Computed values

compound, symmetry, case, method, result, experimental value
InSb-I, -, "+3.6% uniaxial strain along [110], other dimensions held", r2SCAN, mean distance to the nearest neighbour 2.860 Å; shortest distance from In to its first shell of neighbours 2.860 Å; longest distance from In to its first shell of neighbours 2.888 Å, -
monoclinic Ag2CdSiSe3Te, "Cm, #8", -, PBEsol, lowest optical phonon at the zone centre (negative if imaginary) 25.11 cm⁻¹, -
rhombohedral Ta4Mo, "R-3m, #166", +0.75% uniaxial strain along [11-20], r2SCAN, calculated band gap 0.00 eV, -
monoclinic Cs2K3LiF6, "C2, #5", -, r2SCAN, volume 20.5 Å³/atom, -
Rb2KTcO4, I-4, at 5 GPa, r2SCAN, static dielectric constant 6.8, -
monoclinic CsGaTe2, "C2/c, #15", -, r2SCAN, static dielectric constant 9.3, -
trigonal Mg2Y2LuIn, "P-3m1, #164", "+1.5% biaxial strain in the (0001) plane, other dimensions held", HSE06, calculated band gap 0.00 eV, -
rhombohedral BaTiO3, -, -, LDA, volume 12.4 Å³/atom, volume = 12.84 Å³/atom (diffraction)